Simulation summary

As measured, Gd2O2Se (P-3m1) has a volume of 17.81 Å³/atom (diffraction).
Task: estimate the MACE-MPA-0 (machine-learned potential) result for gadolinium oxyselenide (space group I4/mmm).
Answer: cell volume per atom 18 Å³/atom

Task: estimate the PBE+D3(BJ) result for MoSeTe (space group P6<sub>3</sub>mc) (remark: without LO-TO splitting).
Answer: maximum zone-center phonon frequency (no LO-TO splitting) 322 cm^-1